Task: estimate the r2SCAN result for IrSiP (space group Pmn21) ((010)-plane biaxial strain: +1.5%, cell clamped out of plane).
Answer: mean nearest-neighbour distance 2.340 Å, minimum first-shell distance around Si 2.317 Å and distance from silicon to the furthest atom in its first coordination sphere 2.480 Å

Task: estimate the MACE-MPA-0 (machine-learned potential) result for Cs4SnO4 (space group C2/m) (remark: doubtful: it relaxed to a cell whose proportions differ from the given one's by over 8%; without LO-TO splitting).
Answer: highest optical phonon frequency at Γ 544 cm-1

Q: What does PBEsol give for Li2PtH6 (space group Fm-3m) (uniaxially strained by +1% along [110])?
A: The computed smallest valence-to-conduction band gap at the same k-point is 4.253 eV.

Q: What does rSCAN give for K3In2Br5 (space group I4/mmm)?
A: The computed band-gap energy is 2.04 eV.

Q: What does AM05 give for Y3Ni2Hg3 (space group P-62m)?
A: The DOS near EF (about ±0.2 eV) is 0.655 states/eV per atom.

Q: What does PBEsol give for Pd5Si (space group C2/m)?
A: The DOS near EF (about ±0.2 eV) is 0.616 states/eV per atom.

Q: What does SevenNet-0 (machine-learned potential) give for CrZrNbN3 (space group I4mm)?
A: The B0 is 271 GPa.

Q: What does vdW-DF-cx give for W2Re2S3Te5 (space group P3m1)?
A: The net magnetic moment μ is 0.02 μB/atom.

Task: estimate the r2SCAN result for ordered Cs1.5Na0.5S (space group P-4m2).
Answer: unit-cell parameter a 5.585 Å, unit cell dimension c 7.863 Å, crystal density 3.289 g/cm^3 and mean nearest-neighbour distance 3.389 Å

Q: What does r2SCAN give for Hf3S2SeTe3 (space group R3) (remark: doubtful: it includes the strain energy of another functional's geometry)?
A: The ΔHf is -1.35 eV atom⁻¹.

Task: estimate the SevenNet-l3i5 (machine-learned potential) result for Cu2CdSe4 (space group I41/a) (remark: doubtful: it relaxed to a cell whose proportions differ from the given one's by over 8%).
Answer: volume 22.0 A^3/atom

Task: estimate the r2SCAN result for CaLa3Pt2Si2 (space group P1).
Answer: unit-cell parameter a 7.176 Å, b lattice parameter 7.203 Å, unit cell dimension c 8.936 Å, crystal density 7.359 g/cm^3 and mean nearest-neighbour distance 2.774 Å

Q: What does sX-LDA give for NaBiW2O8 (space group C2/m)?
A: The computed band-gap energy is 3.91 eV.
Experiment gives NaBiW2O8 (alloy, I41/a) a band gap of 3.47 eV (optical absorption).

Q: What does PBEsol give for MnPt2Co3 (space group C2/m) (-0.75% uniaxial strain along [010])?
A: The unit-cell parameter a is 8.256 Å, the b lattice parameter is 3.639 Å, the unit cell dimension c is 5.208 Å, the crystal density is 13.91 g/cm^3, the mean nearest-neighbour distance is 2.562 Å and the minimum first-shell distance around Mn is 2.547 Å.

Task: estimate the r2SCAN result for PbWO3 (space group Cmmm).
Answer: volume 12.9 A^3/atom

Q: What does PBEsol give for SrTaO3 (space group Pm-3m) (on the lattice of SrVO3)?
A: The DOS near EF (about ±0.2 eV) is 0.181 states/eV per atom.

Task: estimate the evGW@r2SCAN result for Sr2Ag2ZrSe4S (space group Cm).
Answer: computed band-gap energy 1.32 eV

Q: What does vdW-DF-cx give for C10H4Cl4N2O2 (space group C2/c) (under 1.5 GPa)?
A: The computed band-gap energy is 2.54 eV.

Q: What does MACE-MPA-0 (machine-learned potential) give for ordered Cd0.75Zn0.25S0.5Te0.5 (space group Pm)?
A: The volume is 29.6 A^3/atom.

Q: What does rev-vdW-DF2 give for ZrNb2ReS8 (space group P3m1)?
A: The ΔHf is -1.07 eV atom⁻¹.

Q: What does HSE06 give for Ag3PO4 (space group P-43n)?
A: The lowest photon energy hν with α ≥ 10 μm⁻¹ is 5.195 eV, the optical reflectance for 589 nm light is 8.689 %, the refractive index at 589 nm is 1.836, the imaginary part of the refractive index at 589 nm is 0.008, the refractive index at 193 nm is 2.168 and the imaginary part of the refractive index at 193 nm is 0.452.
Experiment gives Ag3PO4 (P-43n) a refractive index of 1.975 (powder, at 589 nm, grain immersion in index oils).

Q: What does rev-vdW-DF2 give for VSSe (space group Cm)?
A: The volume is 18.4 A^3/atom.

Q: What does r2SCAN+D3(BJ) give for C20H19NO4 (space group P-1) (-1.2% biaxial strain in the (010) plane) (remark: doubtful)?
A: The average electron effective mass is 6.87 m0.

Task: estimate the HSE06@PBE result for ordered ZnSe0.2Te0.8 (space group I-4).
Answer: computed band-gap energy 2.16 eV